DFT results

Calculations on monoclinic V2TaTiC4 in P2/c ((100)-plane biaxial strain: +1.5%) with GFN1-xTB (tight binding) (remark: doubtful: it relaxed to a cell whose proportions differ from the given one's by over 8%) yield an average volume per atom of 8 Å³ per atom. With DFT (PBEsol), we obtain for Ta4Nb2N3 in Cm (+2% biaxial strain in the (001) plane, other dimensions held) an electronic DOS in a window of about ±0.2 eV centered on the Fermi energy of 0.385 states/eV per atom, an energy relative to the unstrained structure of 19.93 meV atom⁻¹ and a mean in-plane stress σ_∥ (positive = tensile) of 11.98 GPa. With r2SCAN meta-GGA, we obtain for cubic BaTiO3 (-1.2% [110] uniaxial strain) an energy relative to the unstrained structure of 1.757 meV atom⁻¹ and a uniaxial normal stress (compression negative) of -3.708 GPa. With DFT (PBE), we obtain for tetragonal Sc5N4P in I4/m (+2.25% (001) biaxial strain, out-of-plane dimension fixed) (remark: doubtful) an energy relative to the unstrained structure of 15.52 meV atom⁻¹. Calculations on monoclinic NaTlSb2Se4 in C2/m with SevenNet-0 (machine-learned potential) (remark: without LO-TO splitting) yield a highest-frequency Γ mode without LO–TO splitting of 164 cm^-1. With DFT (PBEsol), we obtain for osbornite (TiN) an average volume per atom of 9 Å³ per atom. As measured, it has a volume of 9.49 Å³/atom (diffraction). Calculations on Ru7Rh3 in P-6m2 with r2SCAN meta-GGA yield an average volume per atom of 14 Å³ per atom. Calculations on rhombohedral WTeO6 in R-3 with PET-OMAD-S (machine-learned potential) yield an average volume per atom of 12 Å³ per atom. With SevenNet-0+D3(BJ) (machine-learned potential), we obtain for monoclinic Bi4Sb2Te9 in C2/m (-4.5% [010] uniaxial strain) an energy relative to the unstrained structure of 6.410 meV atom⁻¹ and a uniaxial normal stress (compression negative) of -1.397 GPa. With rigid-ion Morse (force field), we obtain for trigonal MgZn2O3 in P3m1 a stiffness matrix element C44 of 30.41 GPa, a ν (Hill average) of 0.385, a speed of sound (longitudinal, polycrystalline) of 6.273 km/s, a v_t (polycrystal) of 2.715 km/s and a Debye temperature from elastic constants of 401.0 K. Calculations on orthorhombic LaCoO3 in Imma with DFT (PBEsol) yield an average volume per atom of 11 Å³ per atom. Measurements on LaCoO3 (Pm-3m) find a volume of 11.15 Å³/atom (diffraction). Calculations on monoclinic Sc3Al5N8 in Cm (lattice parameters set to Ga3Al5N8 values) with DFT (PBEsol) yield a calculated direct band gap of 3.320 eV. With DFT (PBEsol), we obtain for zinc-blende ZnS in F-43m (-2% uniaxial strain along [111]) a static k value of 9. As measured, unstrained ZnS (cubic, F-43m) has a static permittivity of 8.4. Calculations on cubic SrTaO3 with DFT (PBEsol) yield a frequency of the lowest Γ-point optical mode (negative values denote imaginary frequencies) of 84.13 cm^-1. With DFT (PBEsol), we obtain for trigonal In3Al3N4As2 in P3m1 ((0001)-plane biaxial strain: -0.75%) a calculated energy gap of 0.0 eV. Calculations on tetragonal NiSe in P42/mmc with DFT (PBEsol) (remark: without LO-TO splitting) yield a highest-frequency Γ mode without LO–TO splitting of 316 cm^-1. Calculations on NaBaCeSbO6 in F-43m (-1.5% uniaxial strain along [111], other dimensions held) with SevenNet-l3i5+D3(BJ) (machine-learned potential) yield an energy relative to the unstrained structure of 1.861 meV atom⁻¹ and a uniaxial normal stress (compression negative) of -2.855 GPa. Calculations on trigonal Re4Se5Te3 in P3m1 (lattice parameters set to W4Se5Te3 values) with DFT-LDA (remark: doubtful) yield a maximum local spin moment of 0.089 μB. With MACE-MPA-0 (machine-learned potential), we obtain for Li2Na3Ag3Se4 in Cm (remark: without LO-TO splitting) a highest-frequency Γ mode without LO–TO splitting of 249 cm^-1. With r2SCAN meta-GGA, we obtain for V3Ag2GaO8 in C2/m a magnetic moment of 0.3 μ_B/atom. With HSE03, we obtain for cubic BaSrTi2O6 in Fm-3m (shear strain of +3.38% between the [001] and [110] directions) a calculated energy gap of 2.8 eV. When Ba0.5Sr0.5TiO3 (alloy, Pm-3m) is measured, the optical gap is 3.05 eV (film, spin-coated at 5500 rpm on Si(100), annealed 850 C, reflectance Tauc plot). Calculations on monoclinic Ge2Si5 in Cm with DFT (PBEsol) yield an average volume per atom of 21 Å³ per atom. Calculations on tetragonal Ag2PdBr4 in P4/mmm with r2SCAN meta-GGA yield an E_f of -0.4 eV/atom. Calculations on rhombohedral La2MnFeO6 in R-3 with rSCAN (remark: not the ground state) yield a magnetic moment of 0.1 μ_B/atom.